DFT results

Task: estimate the G0W0@r2SCAN result for Mg2Pb (space group Fm-3m) (on the r2SCAN structure).
Answer: calculated band gap 0.4 eV

As measured, Li2MoO4 (R-3) has a formation enthalpy of -1520 kJ/mol (298.15 K, National Bureau of Standards evaluation of thermochemical measurements).
Task: estimate the r2SCAN+rVV10 result for phenacite-type lithium molybdate.
Answer: energy of formation -2.3 eV per atom

In the lab, MnTiO3 (R-3) shows a = 5.155, c = 14.18 Å (pyrophanite, ilmenite type, 298 K, X-ray diffraction).
Q: What does optB88-vdW give for pyrophanite (manganese titanate)?
A: The lattice constant a is 5.123 Å and the lattice constant c is 14.230 Å.

Q: What does BEEF-vdW give for rubidium cobalt fluoride (RbCoF<sub>3</sub>) (space group Pm-3m) (remark: in its own antiferromagnetic order)?
A: The net moment is 0.0 μB per atom.

Task: estimate the LAK result for double perovskite barium nickel tungstate (remark: in its own antiferromagnetic order).
Answer: net moment 0.0 μB per atom

Experiment gives SrCO3 (Pnma) a = 5.997, b = 5.09, c = 8.358 Å (diffraction, on the paper's own axes).
Q: What does DFT (PBEsol) give for strontianite (strontium carbonate)?
A: The lattice constant a is 5.958 Å, the lattice constant b is 5.090 Å and the lattice constant c is 8.389 Å.

Q: What does r2SCAN+D4 give for FeK<sub>2</sub>Ge<sub>3</sub>Se<sub>8</sub> (space group P2<sub>1</sub>) (remark: in its own antiferromagnetic order)?
A: The net moment is 0.0 μB per atom.

Task: estimate the PBE+D3 result for bismuth telluroiodide (BiTeI) (space group P3m1).
Answer: static permittivity 27

Experimentally, Pb (Fm-3m) has a longitudinal speed of sound of 2160 m/s (293 K), a transverse speed of sound of 700 m/s (293 K) and a Debye temperature of 88 K (fcc).
Q: What does revPBE give for lead (Pb) (space group Fm-3m)?
A: The longitudinal speed of sound is 2.19 km/s, the transverse speed of sound is 1.00 km/s and the Debye temperature is 104 K.

As measured, LaAg (Pm-3m) has a = 3.79 Å (CsCl type).
Task: estimate the HSE06+D3 result for CsCl-type LaAg (space group Pm-3m).
Answer: lattice constant a 3.746 Å

As measured, Pr2O3 (P-3m1) has a = 3.86, c = 6.01 Å (D5_2 type).
Task: estimate the vdW-DF3-opt2 result for A-type praseodymium(III) oxide.
Answer: lattice constant a 3.883 Å and lattice constant c 6.045 Å

Task: estimate the r2SCAN0 result for chalcopyrite ZnGeP2 (space group I-42d) (remark: the highest polar mode's).
Answer: TO phonon at Γ 415 cm⁻¹

Measurements on CoAl (Pm-3m) find a Young's modulus of 294 GPa (B2).
Task: estimate the LAK result for B2 cobalt aluminide (space group Pm-3m).
Answer: isotropic shear modulus 125 GPa, isotropic Young's modulus 286 GPa, isotropic Poisson's ratio 0.142, elastic constant C11 262 GPa, elastic constant C12 68.7 GPa and elastic constant C13 68.7 GPa

When MnGeO3 (Pbca) is measured, a = 5.477, b = 19.267, c = 9.248 Å (diffraction, on the paper's own axes).
Task: estimate the r2SCAN meta-GGA result for orthopyroxene-type manganese metagermanate.
Answer: lattice constant a 5.473 Å, lattice constant b 19.322 Å and lattice constant c 9.256 Å

Q: What does r2SCANh give for Ni<sub>2</sub>Ti<sub>4</sub>O (space group Fd-3m)?
A: The spin moment of Ti is 0.47 μB and the spin moment of Ni is 0.52 μB.

In experiments on CdSnP2 (I-42d), a = 5.9, c = 11.513 Å (X-ray diffraction).
Task: estimate the revPBE result for cadmium tin phosphide chalcopyrite.
Answer: lattice constant a 6.027 Å and lattice constant c 11.798 Å

Experiment gives WSe2 (P63/mmc) a highest zone-centre phonon of 310 cm⁻¹ (resonant Raman scattering).
Task: estimate the HSE06+D3 result for 2H-tungsten diselenide (space group P6<sub>3</sub>/mmc) (remark: without LO-TO splitting).
Answer: top optical phonon 329 cm⁻¹

In experiments on Ba2YTaO6 (Fm-3m), the band gap is 4.6 eV (powder, diffuse reflectance).
Task: estimate the r2SCAN0 result for Ba2YTaO6 (space group Fm-3m).
Answer: calculated least direct gap 6.15 eV

In the lab, Li4GeS4 (Pnma) shows a volume of 18.59 Å³/atom (diffraction).
Q: What does vdW-DF2 give for thio-LISICON Li<sub>4</sub>GeS<sub>4</sub>?
A: The volume is 20 Å³ per atom.

Q: What does B3LYP give for marcasite-type osmium diantimonide?
A: The calculated least direct gap is 1.80 eV.

Experiment gives ZnO (P63mc) a volume of 11.90 Å³/atom (298 K, diffraction).
Q: What does DFT (PBEsol) give for wurtzite ZnO (space group P63mc)?
A: The volume is 12 Å³ per atom.

When Sr2CuO2Cl2 (I4/mmm) is measured, the ordered moment is 0.34 μB (for Cu, neutron scattering).
Q: What does HSE06+D3 give for strontium copper oxychloride (Sr<sub>2</sub>CuO<sub>2</sub>Cl<sub>2</sub>) (space group I4/mmm)?
A: The spin moment of Cu is 0.67 μB.

In the lab, PrH2 (Fm-3m) shows a volume of 13.99 Å³/atom (diffraction).
Task: estimate the vdW-DF3-opt2 result for praseodymium dihydride (PrH<sub>2</sub>) (space group Fm-3m).
Answer: volume 14 Å³ per atom

When Li2Pd3B (P4332) is measured, the Debye temperature is 221 K (cubic P4_332, calorimetric).
Task: estimate the vdW-DF2 result for Li2Pd3B (space group P4332).
Answer: longitudinal speed of sound 4.26 km/s, transverse speed of sound 1.68 km/s and Debye temperature 226 K